DFT results

DFT-PBEsol predicts that orthorhombic Ta3TiSi8 (C222) (ε_[010] = -2.4%, uniaxial) has a density of states within about 0.4 eV of the Fermi energy of 0.307 states/eV per atom, an elastic strain energy of 8.480 meV per atom and a uniaxial stress (tension positive) of -8.377 GPa.
DFT-PBEsol gives tetragonal Al (I4/mmm) a density of states within about 0.4 eV of the Fermi energy of 0.396 states/eV per atom and a highest phonon frequency at q = 0 for the cell used in the calculation of 357.2 cm⁻¹.
r2SCAN+rVV10 predicts that trigonal La2MgIn9 (P-3m1) has a density of states within about 0.4 eV of the Fermi energy of 0.459 states/eV per atom.
DFT-PBEsol gives BaSrHf2Au4Bi4 (R3m) (on the lattice of BaSrHf2Pt4Bi4) (remark: doubtful) a density of states within about 0.4 eV of the Fermi energy of 0.473 states/eV per atom.
PBEsol+U gives HfWNb2O8 (Cmm2) (on the lattice of HfWTi2O8) a density of states within about 0.4 eV of the Fermi energy of 0.400 states/eV per atom.
DFT-PBE gives monoclinic Mg10TlIn (C2) (-3.6% (001) biaxial strain) a density of states within about 0.4 eV of the Fermi energy of 0.395 states/eV per atom and an average in-plane stress (tensile positive) of -1.784 GPa.
DFT (LDA) predicts that tetragonal V5B2Si (I4/mcm) (+2% (001) biaxial strain) has a density of states within about 0.4 eV of the Fermi energy of 0.496 states/eV per atom, an elastic strain energy of 14.48 meV per atom and an average in-plane stress (tensile positive) of 10.47 GPa.
Experimentally, ScTaFe4 (alloy, P63/mmc) has an ordered moment of 0.32 μB (for Fe, 1.5 K, neutron powder diffraction). DFT-PBEsol predicts that hexagonal ScTaFe4 (P-6m2) (FM ordering) has a density of states within about 0.4 eV of the Fermi energy of 1.064 states/eV per atom, a spin polarisation near the Fermi level of -8.47 % and a maximum site-projected spin moment of 1.511 μ_B.
vdW-DF-cx predicts that HfW3C2 (P63/mmc) (+2% biaxial strain in the (0001) plane) has a density of states within about 0.4 eV of the Fermi energy of 0.770 states/eV per atom, an elastic strain energy of 13.57 meV per atom and an average in-plane stress (tensile positive) of 7.248 GPa.
DFT-PBEsol predicts that trigonal FeCoO2 (P3m1) (ε_[0001] = -0.75%, uniaxial) has a density of states within about 0.4 eV of the Fermi energy of 0.960 states/eV per atom, a spin polarisation near the Fermi level of -77.70 %, a maximum site-projected spin moment of 3.482 μ_B and an elastic strain energy of 0.159 meV per atom.
GFN1-xTB (tight binding) gives TaMo3S8 (P-6m2) a density of states within about 0.4 eV of the Fermi energy of 0.220 states/eV per atom, a G_VRH of 23.75 GPa, a Young's modulus E in the Hill approximation of 62.35 GPa, a single-crystal elastic constant C11 of 149.5 GPa, a single-crystal elastic constant C12 of 46.26 GPa and a single-crystal elastic constant C13 of 12.52 GPa.
rev-vdW-DF2 predicts that trigonal In3B3N5P (P3m1) has a density of states within about 0.4 eV of the Fermi energy of 0.181 states/eV per atom.
TPSS predicts that monoclinic GaAlNAs (Cm) (ordered Cm structure with 50% unlike-atom pairs) has a density of states within about 0.4 eV of the Fermi energy of 0.052 states/eV per atom.
DFT (r2SCAN) predicts that BaCuF4 (Cmc21) (+1% uniaxial strain along [100]) has a density of states within about 0.4 eV of the Fermi energy of 0.316 states/eV per atom.
DFT-PBE gives trigonal TaW2Mo3C6 (P3m1) (+1.5% (0001) biaxial strain) a density of states within about 0.4 eV of the Fermi energy of 0.303 states/eV per atom, an elastic strain energy of 11.14 meV per atom and an average in-plane stress (tensile positive) of 10.82 GPa.
PBE+D3(BJ) predicts that orthorhombic WHf3S8 (Imm2) has a density of states within about 0.4 eV of the Fermi energy of 0.331 states/eV per atom.